Crystal, Space group, System, experiment, Functional, Remark, Result
Ti3Ni2Au3, P-62m, -, -, DFT (r2SCAN), -, zz component of the Au electric-field-gradient tensor in its principal axis system 25.6 ×10²¹ V/m²; η of the EFG at Au 0.75; modulus of the gold nuclear quadrupole coupling e²Qq/h 338 MHz; highest nuclear quadrupole resonance frequency of gold 184 MHz
SnTe, Pnma, holes, -, r2SCAN with spin–orbit coupling, "The undoped crystal's own electrons and holes change the coefficient by 10 μV/K or more up to 10¹⁸ per cm³ at 300 K, up to 10¹⁹ at 600 K and up to 10²⁰ at 900 K, and the second set's often at heavier doping and lower temperature too. Those values, of which some even have their sign reversed, hang on the gap, and on giving electrons and holes the same relaxation time. r2SCAN usually makes a gap too narrow. HSE06 gives these bands a gap of 0.37 eV", thermoelectric power at 900 K and a carrier density of 1e+19 cm⁻³ 8 μV K⁻¹
TaPtGa, F-43m, Ga vacancy, -, DD-RSH-CAM, further charges may be stable, (+/0) thermodynamic transition level above the valence band edge 0.46 eV; (+/0) thermodynamic transition level below the conduction band edge 0.79 eV; (0/-) thermodynamic transition level above the valence band edge 0.56 eV; (0/-) thermodynamic transition level below the conduction band edge 0.69 eV; (-/2-) thermodynamic transition level above the valence band edge 0.74 eV; (-/2-) thermodynamic transition level below the conduction band edge 0.51 eV
YbPO4, I41/amd, -, -, DFT (r2SCAN), in its own antiferromagnetic order, magnetic moment 0.00 Bohr magnetons per atom
Mg2Ir2Ga, Immm, 193Ir Mössbauer spectrum, -, DFT (r2SCAN), -, Ir quadrupole splitting -6.10 mm/s; zz component of the Ir electric-field-gradient tensor in its principal axis system -39.2 ×10²¹ V/m²; η of the EFG at Ir 0.25
Cs2RbMnH6, I4/mmm, -, -, DFT (r2SCAN), -, E_F-referenced center of mass of the occupied H 1s partial DOS -3.89 eV
WO3, P21/c, "H-on-O substitution (H_O), 4e (0.04, 0.54, 0.28)", -, r2SCAN with HSE06 band edges, further charges may be stable, (+/0) thermodynamic transition level above the valence band edge 3.07 eV; (+/0) thermodynamic transition level below the conduction band edge 0.02 eV
HgRe2O8, P-3, -, -, r2SCAN+rVV10, -, modulus of the rhenium nuclear quadrupole coupling e²Qq/h 166 MHz; highest nuclear quadrupole resonance frequency of rhenium 49.9 MHz
CaO3, Aea2, at a temperature of 300 K, -, DFT (r2SCAN), -, lattice thermal conductivity κ_L of an individual 100 nm crystallite along the a axis 3.3 W/(m K); intragrain lattice thermal conductivity along b for a grain size of 100 nm 3.5 W/(m K); c-axis lattice thermal conductivity of a single 100 nm grain 2.8 W/(m K)
Zr6FeAg2, P-62m, -, -, r2SCAN with spin–orbit coupling, -, orbital contribution to the Fe magnetic moment with spins oriented along the c axis 0.018 μ_B
Ba3ScTe5, P63/mcm, holes, -, r2SCAN with spin–orbit coupling, "The undoped crystal's own electrons and holes change the coefficient by 10 μV/K or more up to 10²⁰ per cm³ at 300 K, up to 10²¹ at 600 K and up to 10²¹ at 900 K, and the second set's often at heavier doping and lower temperature too. Those values, of which some even have their sign reversed, hang on the overlap, and on giving electrons and holes the same relaxation time. r2SCAN can close a real gap. HSE06 gives these bands no gap", thermoelectric power at 600 K and a carrier density of 1e+18 cm⁻³ -1 μV K⁻¹; thermoelectric power at 600 K and a carrier density of 1e+19 cm⁻³ -1 μV K⁻¹; thermoelectric power at 600 K and a carrier density of 1e+21 cm⁻³ -1 μV K⁻¹
NbCoAl, P-62m, -, -, DFT (r2SCAN), -, stiffness constant D in the magnon dispersion E = Dq² 482 meV Å²; exchange stiffness constant 4.6 pJ/m
CaYMgZn, P4mm, -, -, DFT (r2SCAN), -, zz component of the Y electric-field-gradient tensor in its principal axis system 3.95 ×10²¹ V/m²; η of the EFG at Y 0.00
Ru2Si3, Pbcn, -, -, r2SCAN with spin–orbit coupling, "The undoped crystal's own electrons and holes change the coefficient by 10 μV/K or more up to 10¹⁸ per cm³ at 900 K, and the second set's often at heavier doping and lower temperature too. Those values hang on the gap, and on giving electrons and holes the same relaxation time. HSE06 gives these bands a gap of 1.08 eV", Seebeck coefficient S_c of the undoped material at 300 K -87 μV K⁻¹
Pt2CrSe6, C2/m, -, -, r2SCAN with spin–orbit coupling, -, orbital magnetic moment of chromium with spins along [301] -0.016 μ_B; m_orb(Cr) for M ∥ b -0.018 μ_B
CuAu-ordered Ga2SbAs, P-4m2, Ga vacancy, -, hybrid DFT (HSE06), further charges may be stable, (+/-) thermodynamic transition level above the valence band edge 0.20 eV; (+/-) thermodynamic transition level below the conduction band edge 0.47 eV; (-/2-) thermodynamic transition level above the valence band edge 0.58 eV; (-/2-) thermodynamic transition level below the conduction band edge 0.08 eV
Sc3IrPd2Al3, P-62m, 193Ir Mössbauer spectrum, -, DFT (r2SCAN), -, Ir quadrupole splitting -3.35 mm/s; zz component of the Ir electric-field-gradient tensor in its principal axis system -21.7 ×10²¹ V/m²; η of the EFG at Ir 0.00
Ba5Sr, P4/mmm, -, -, DFT (r2SCAN), -, cell volume per atom 65.8 Å^3/atom
BaIrZn2Sn, P4/mmm, 193Ir Mössbauer spectrum, -, DFT (r2SCAN), -, Ir quadrupole splitting 1.13 mm/s; zz component of the Ir electric-field-gradient tensor in its principal axis system 7.35 ×10²¹ V/m²; η of the EFG at Ir 0.00
TiV, P4/nmm, -, -, r2SCAN with spin–orbit coupling, -, anisotropy constant K 0.047 MJ/m³; magnetocrystalline anisotropy energy 0.0094 meV per magnetic atom
YCo2Ga2B, P4/mmm, -, -, r2SCAN with spin–orbit coupling, -, orbital contribution to the Y magnetic moment with spins oriented along the c axis 0.002 μ_B; Y orbital moment for magnetization along the a axis 0.006 μ_B
amorphous Nb0.6Hf0.4O1.4N0.6 on 4H-SiC, -, -, -, DFT (r2SCAN), a learned potential made the glass, gate insulator density ρ_ins 6.370 g/cm^3; electronic dielectric constant of the gate insulator 5.544
VFeSb, P-3m1, -, -, DFT (r2SCAN), -, magnetic moment 0.32 Bohr magnetons per atom
MoRh2Pt4, C2/m, -, -, DFT (r2SCAN), -, η of the EFG at Mo 0.58
Cs3Ca2Cl6, I4/mmm, -, -, r2SCAN+rVV10, -, electron effective mass m_n* (density of states) 4.3 mₑ; effective conduction band density of states (300 K) 2.2e+20 cm⁻³; spacing of the two lowest conduction bands in the spin channel of the CBM 0.30 eV; hole eff. mass 19 mₑ; effective hole mass for density of states calculations 9.7 mₑ; valence-band effective DOS at 300 K 7.6e+20 cm⁻³
Cs2TlTa6Cl18, R-3, -, -, r2SCAN+rVV10, -, ΔH_f -1.70 eV per atom
Sr3FeN3, Cmcm, -, -, DFT (r2SCAN), -, one-dimensional rms displacement of Sr atoms at 0 K 0.041 Å; one-dimensional rms displacement of Fe atoms at 0 K 0.040 Å; one-dimensional rms displacement of N atoms at 0 K 0.063 Å
FeIr2, I4/mmm, 193Ir Mössbauer spectrum, -, DFT (r2SCAN), -, Ir quadrupole splitting 0.61 mm/s; zz component of the Ir electric-field-gradient tensor in its principal axis system 3.91 ×10²¹ V/m²; η of the EFG at Ir 0.30
Al2GeO4F2, Pnma, "Al on Ge's site, in the growth that favours it most", -, r2SCAN with HSE06 band edges, further charges may be stable, defect formation enthalpy with the Fermi energy at midgap 0.10 eV
LiYF4, I41/a, -, bulk modulus = 81 GPa (Voigt average of ultrasonic elastic constants), BEEF-vdW, -, B_0 76 GPa
NaV4O10, P-1, -, -, r2SCAN+U shifted to the HSE06 gap, -, long-wavelength refractive index 2.21; optical dielectric constant 4.91; refractive index at 589 nm 1.84; static electronic birefringence 0.144; optical anisotropy Δn (589 nm) 1.667; direct-transition absorption onset at α = 1 × 10⁴ cm⁻¹ 1.85 eV
BaCa4Au4, P42/n, 197Au Mössbauer spectrum, -, DFT (r2SCAN), -, Au quadrupole splitting -2.08 mm/s; zz component of the Au electric-field-gradient tensor in its principal axis system -19.2 ×10²¹ V/m²; η of the EFG at Au 0.37